Crystal & Space group & Case & Method & Remark & Result & expt. \\
\hline
hcp aluminum & P6$_3$/mmc, no. 194 & - & PBE & - & volume 17 Å³/atom & Al (Fm-3m): volume = 16.60 Å³/atom (diffraction) \\
cubic LiPd$_7$ & Fm-3m, no. 225 & - & WC & doubtful & density of states within about 0.4 eV of the Fermi level 1.155 states/eV per atom & - \\
orthorhombic tin(II) fluoride & - & (0 0 1) facet, 16.5 Å thick film & PET-MAD-S 1.6 (machine-learned potential) & doubtful: the cells may differ in a second way, such as a distortion that only some of them made, so their differences needn't come from the stated change & surface energy 0.2 J/m2 & - \\
wurtzite mercuric telluride & P6$_3$mc, no. 186 & (10-10) facet, 4.0 Å thick film & PBEsol & - & mean distance to the nearest neighbour 2.752 Å; distance between the film's outermost nuclei 2.084 Å; shortest distance between two atoms 2.752 Å & - \\
tetragonal ordered Mg$_{0.5}$Zn$_{0.5}$O & P4/mmm, no. 123 & neutral O monovacancy (V$_{\mathrm{O}}$) (next to 2 Mg and 4 Zn), 32-atom supercell, elemental reference states & r2SCAN & - & defect formation energy 5.3 eV & - \\
WMoSSe3 & P3m1 & neutral S-on-W antisite, 24-atom cell, from the pure elements & LDA & doubtful: it includes the strain energy of another functional's geometry & defect formation energy 4.1 eV & - \\
trigonal MgCd$_2$S$_2$Se & P3m1, no. 156 & (11-20) facet, 8.4 Å thick film & HSE06@PBE & - & calculated smallest direct gap 2.837 eV & - \\
trigonal Cu$_2$GaAlO$_4$ & P-3m1, no. 164 & (10-10) facet, 10.1 Å thick film & LDA & - & electron affinity 4.4 eV & - \\
Pb3S2Se & I4/mmm & (110) surface, 12.2 Å film & PBE & - & ionization energy 4.5 eV & - \\
rock-salt lead(II) selenide & Fm-3m, no. 225 & Cl dopant on a Se site (Cl$_{\mathrm{Se}}$), 1/16 substitution & PBE & - & lattice constant a 6.225 Å; mean distance from the doped site to its 6 nearest neighbours 3.207 Å; change in volume per atom 0.332 % & - \\
monoclinic Ba$_2$BiTaO$_6$ & C2/m, no. 12 & (0 1 0) facet, 9.0 Å thick film & AM05 & - & electron affinity 3.1 eV & - \\
hexagonal HfWN$_2$ & P-6m2, no. 187 & - & PBEsol & - & density of states within about 0.2 eV of the Fermi level 0.169 states/eV per atom; mean Fermi velocity 2.747 10⁵ m/s; shear modulus (Hill average) 209.4 GPa; Young's modulus (Hill average) 515.7 GPa; elastic constant C11 600.9 GPa; elastic constant C12 190.6 GPa & - \\
trigonal Sn$_2$PtSe$_6$ & P-3m1, no. 164 & Hf dopant on a Sn site (Hf$_{\mathrm{Sn}}$), 1/8 substitution & PBE & doubtful: it includes the strain energy of another functional's geometry & substitution energy -2.9 eV & - \\
WGeSi & I4mm & - & PET-MAD-S 1.6 (machine-learned potential) & - & volume 14 Å³/atom & - \\
tetragonal Ba$_5$Si$_3$ & P4/ncc, no. 130 & neutral N interstitial (N$_{\mathrm{i}}$), 32 atoms per supercell & PBEsol & doubtful: the average over energy may be far from the value at the Fermi level itself, and can even change the other way & density of states within about 0.4 eV of the Fermi level 0.620 states/eV per atom & - \\
cubic Ag$_3$Ir & Pm-3m, no. 221 & - & LAK & - & density of states within about 0.4 eV of the Fermi level 0.741 states/eV per atom; energy of mixing from Ir and Ag in the Fm-3m structure 422.2 meV/atom & - \\